Task: estimate the r2SCAN+U result for BaCo4SnO7 in F-43m.
Answer: volume 13.0 Å³ per atom

Q: What does r2SCAN meta-GGA give for tetragonal CaPtGe3 in No. 107?
A: The volume is 19.8 Å³ per atom.

Task: estimate the r2SCAN+rVV10 result for Cs3BaCa2Bi3 in Pmmn.
Answer: volume 47.6 Å³ per atom

Task: estimate the r2SCAN+U result for orthorhombic CoMoCl5 in No. 63.
Answer: volume 26.9 Å³ per atom

Q: What does DFT (PBE) give for triclinic Hf6O9N2 in No. 1?
A: The volume is 12.5 Å³ per atom.

Measurements on TiRe (Pm-3m) find a volume of 15.16 Å³/atom (diffraction).
Task: estimate the DFT (PBE) result for B2 TiRe.
Answer: volume 15.2 Å³ per atom

Task: estimate the r2SCAN+rVV10 result for tetragonal MgNiSb in No. 129.
Answer: volume 18.1 Å³ per atom

Task: estimate the DFT (PBE) result for tetragonal KIF3 in No. 131.
Answer: volume 32.0 Å³ per atom

Q: What does r2SCAN+D4 give for rhombohedral LaAcMo2N6 in No. 146?
A: The volume is 13.3 Å³ per atom.

In experiments on K2Ag4Se3 (C2/m), the volume is 24.69 Å³/atom (diffraction).
Task: estimate the HSE06 hybrid DFT result for monoclinic K2Ag4Se3 in No. 12.
Answer: volume 25.7 Å³ per atom

Q: What does r2SCAN meta-GGA give for monoclinic LaNi3ZnAl in No. 10?
A: The volume is 15.5 Å³ per atom.

Task: estimate the DFT (PBE) result for trigonal Eu2OCl2 in No. 164.
Answer: volume 26.1 Å³ per atom

Q: What does r2SCAN+rVV10 give for Pb2(BO3)Br in P321?
A: The volume is 20.3 Å³ per atom.

Task: estimate the r2SCAN meta-GGA result for Na2LiAuS2 in Ibam.
Answer: volume 20.8 Å³ per atom

Q: What does r2SCAN+U give for trigonal MnZr2Cl6 in No. 164?
A: The volume is 24.1 Å³ per atom.

Task: estimate the r2SCAN meta-GGA result for tetragonal MnIrPt in No. 99.
Answer: volume 14.4 Å³ per atom

Task: estimate the r2SCAN meta-GGA result for orthorhombic KHgIn in No. 62.
Answer: volume 30.7 Å³ per atom

In the lab, Mn4Al11 (P-1) shows a volume of 14.45 Å³/atom (diffraction).
Q: What does r2SCAN meta-GGA give for Mn4Al11 in P-1 (no spin)?
A: The volume is 13.7 Å³ per atom.

Q: What does r2SCAN meta-GGA give for tetragonal Na4GeS4 in No. 114?
A: The volume is 22.6 Å³ per atom.

Task: estimate the r2SCAN meta-GGA result for cubic Ba2MnUO6 in No. 225.
Answer: volume 15.1 Å³ per atom

In experiments on Mn2VGa (Fm-3m), the volume is 14.15 Å³/atom (diffraction).
Q: What does r2SCAN meta-GGA give for cubic Mn2VGa in No. 225?
A: The volume is 13.8 Å³ per atom.

Task: estimate the DFT (PBE) result for orthorhombic BaYbHf2O6 in No. 26.
Answer: volume 14.0 Å³ per atom

Q: What does r2SCAN meta-GGA give for LiAsTe2 in Cc?
A: The volume is 27.9 Å³ per atom.

Q: What does r2SCAN+rVV10 give for triclinic Co3H3Te2O12 in No. 1?
A: The volume is 9.4 Å³ per atom.

Task: estimate the r2SCAN+rVV10 result for tetragonal CsAgI2 in No. 140.
Answer: volume 38.5 Å³ per atom

Task: estimate the r2SCAN+rVV10 result for tetragonal BaRh2Ge2 in No. 139.
Answer: volume 21.0 Å³ per atom

Q: What does HSE06 hybrid DFT give for monoclinic K3Ag2O4 in No. 12?
A: The volume is 20.1 Å³ per atom.

As measured, Mg3Sb2 (P-3m1) has a volume of 26.18 Å³/atom (diffraction).
Q: What does HSEsol give for trigonal Mg3Sb2 in No. 164?
A: The volume is 25.6 Å³ per atom.

Task: estimate the r2SCAN+D4 result for rhombohedral Ge4As2Te7 in No. 160.
Answer: volume 27.4 Å³ per atom

Task: estimate the r2SCAN+rVV10 result for tetragonal BaC2 in No. 139.
Answer: volume 22.8 Å³ per atom

Task: estimate the r2SCAN+U+rVV10 result for FeNbI6 in P1.
Answer: volume 36.1 Å³ per atom

Q: What does r2SCAN meta-GGA give for monoclinic KCuFeF6 in No. 9?
A: The volume is 15.3 Å³ per atom.